With r²SCAN+rVV10, we obtain for Hf₃AlN (Cmcm) a resistivity times mean free path of 15.5 10⁻¹⁶ Ω m², a resistivity times mean free path, along the best axis of 8.2 10⁻¹⁶ Ω m², a resistivity times mean free path, along the worst axis of 56.5 10⁻¹⁶ Ω m² and a spin polarisation of the current, negative for the minority spin of 0.00 %.

Calculations on Ba₂Sr₅B₄S₁₃ (C2/c) with hybrid DFT (HSE06) yield a theoretical band gap of 3.5 eV.

With DFT (r2SCAN), we obtain for a (112̄2)-oriented surface of pentatitanium trisilicide (Ti₅Si₃) (P6₃/mcm) a surface energy of 2.2 J/m².

Calculations on RbLiTe (P4/nmm) with AMSET without the carriers' screening of phonons (r²SCAN's bands fitted to HSE06's, with spin-orbit coupling) yield a mobility of holes at 600 K by AMSET of 4 cm²/(V s), a peak power factor with holes at 600 K by AMSET of 1.7 μW/(cm K²), a Seebeck coefficient with 10¹⁹ holes per cm³ at 600 K by AMSET of 373 μV/K, a peak figure of merit with holes at 600 K for an assumed lattice of 0.10, a mobility of holes at 600 K by AMSET along the second-best axis of 6 cm²/(V s) and a rate at which polar phonons scatter holes in the pure crystal at 600 K of 475.8 per ps.

With DFT (r2SCAN), we obtain for Fe3Pd4 (C2/m) a bulk modulus of 175 GPa.

Calculations on TmCuIn₂ (I4/mmm) with phonons alone in r²SCAN, at 300 K yield a mean free path of electrons at 300 K in r2SCAN, with any correction for spin-orbit coupling of 13.7 nm and a phonon-limited resistivity at 300 K of 13.38 μΩ cm.

With DFT (r2SCAN), we obtain for Ba4Nb3O10 (I4/mmm) a product of λ and the phonons' mean square energy in r2SCAN, with any correction for spin-orbit coupling of 454 meV², a logarithmic mean energy of the phonons that couple in r2SCAN, with any correction for spin-orbit coupling of 32.9 meV and a thermodynamic critical field at 0 K of 0 mT.

Calculations on the X2-scandium oxyorthosilicate (101̄) surface (C2/c) with DFT (r2SCAN) yield a surface energy of 1.0 J/m².

Calculations on Ca₂P₂Se₆ (P2₁/c) with AMSET without the carriers' screening of phonons (r²SCAN's bands fitted to HSE06's, with spin-orbit coupling) yield a mobility of holes at 900 K by AMSET of 1 cm²/(V s), a peak power factor with holes at 900 K by AMSET of 2.6 μW/(cm K²), a Seebeck coefficient with 10¹⁹ holes per cm³ at 900 K by AMSET of 570 μV/K, a peak figure of merit with holes at 900 K for an assumed lattice of 0.22, a mobility of holes at 900 K by AMSET along the second-best axis of 1 cm²/(V s) and a rate at which polar phonons scatter holes in the pure crystal at 900 K of 670.0 per ps.

With DFT (r2SCAN), we obtain for PrZnSbO (P4/nmm) a lattice thermal conductivity along a at 300 K by the Boltzmann equation in r2SCAN of 4.43 W/(m K), a lattice thermal conductivity along b at 300 K by the Boltzmann equation in r2SCAN of 4.43 W/(m K), a lattice thermal conductivity along c at 300 K by the Boltzmann equation in r2SCAN of 1.88 W/(m K), a free path beyond which half of the heat is carried at 300 K by the Boltzmann equation in r2SCAN of 13.2 nm, a mean lattice thermal conductivity with one isotope of each element at 300 K by the Boltzmann equation in r2SCAN of 3.60 W/(m K) and a share of the heat-carrying phonons' scattering that is by four-phonon collisions at 300 K by the Boltzmann equation in r2SCAN of 12.0 %.

Calculations on V-phase Sc₂AlSi₂ with r²SCAN+rVV10 yield a shear modulus of 82 GPa and a Young's modulus of 197 GPa.

Calculations on Sr2Cu2ZrS5 (C2/m) with r²SCAN+rVV10 yield a density of 4.52 g/cm³, an energy above competing phases of -42 meV/atom and a cohesive energy of 5.02 eV/atom.

Calculations on the CuGa₂AsSe₂ (001) surface (I4̄m2) with DFT (r2SCAN) yield a surface energy of 0.3 J/m².

Calculations on Hg₂ZnS₃ (Cc) with hybrid DFT (HSE06) yield an energy of formation of -0.5 eV per atom.

Calculations on scheelite-type scandium vanadate (I4₁/a) with hybrid DFT (HSE06) yield a theoretical least direct gap of 3.98 eV. Measurements on ScVO4 (I41/amd) find an optical gap of 3.49 eV (77 K, lowest band of the luminescence excitation spectrum).

With DFT (r2SCAN), we obtain for the Zn₂BeO₃ (100) surface (Imm2) an ionization potential of 6.3 eV.